First-principles data

[DFT (PBEsol)] tetragonal U-Ni-Sn compound U2Ni2Sn(100) (P4/mbm), 10.0 Å thin film: γ_surf = 1.84 J/m²
[HSE06 hybrid DFT] rhombohedral Ca-Y-Al compound CaY3Al8 (R3m), Ni atom occupying an Al lattice site (Ni(Al)) (site 3 of 4), 1 of 32 replaced: DOS within ~0.4 eV of E_F = 0.462 states/eV per atom
[vdW-DF-cx] Zr4Se2TeS5 (Cm) (remark: doubtful: it includes the strain energy of another functional's geometry): enthalpy of mixing ΔH_mix from the Pm end members Zr2SeTe3 and Zr2SeS3 = 10.91 meV atom⁻¹
[HSE06 hybrid DFT] Rb2K4SbBi (P-6m2), Ba substituting for Rb (next to 3 Bi and 6 K), 1 in 6 (remark: doubtful: the moment doesn't fit the electron count, so bands are partly filled on this k-mesh): calculated gap between the highest occupied and lowest unoccupied levels = 0.000 eV, M_tot per cell = 0.750 Bohr magnetons, largest on-site spin moment = 0.031 Bohr magnetons
[HSE12s] rhombohedral Zr3TiS8 (zirconium titanium sulfide) (R-3m), 2D slab, 2-layer: calculated E_gap = 1.48 eV
[r2SCAN meta-GGA] tetragonal Cr2CoB2 (chromium cobalt boride) (P4/mbm), neutral Co monovacancy (V(Co)), 40-atom simulation cell: average outward displacement of the defect's nearest neighbors = 0.028 angstrom, largest displacement of a host atom = 0.059 angstrom
[PBEsol+D3(BJ)] monoclinic Mg-Zn-Al compound Mg2Zn3Al2 (C2/m) (remark: doubtful: it includes the strain energy of another functional's geometry): ΔH_f = 0.01 eV per atom
[DFT (PBEsol)] rhombohedral Mn (R-3m): volume = 10.3 Å³ per atom; vs expt.: Mn (I-43m): volume 12.20 Å³/atom (diffraction)
[DFT (PBEsol)] orthorhombic Ti-Ta-Nb-Ru compound Ti3Ta2NbRu6 (Fmm2), Hf atom occupying a Ti lattice site (Hf(Ti)) (site 3 of 3), 1 of 6 replaced: DOS within ~0.4 eV of E_F = 1.063 states/eV per atom
[r2SCAN+SOC] YZrBi (I4/mmm), (100) surface, 4.3 Å film: workfunction = 3.54 eV
[r2SCAN meta-GGA] orthorhombic WMoGe4 (tungsten molybdenum germanide) (Cmmm), (010) face, 12.3 Å thin film: DOS within ~0.2 eV of E_F = 0.548 states/eV per atom
[r2SCAN meta-GGA] Y3LuSi4 (Cm): ΔH_f = -0.87 eV per atom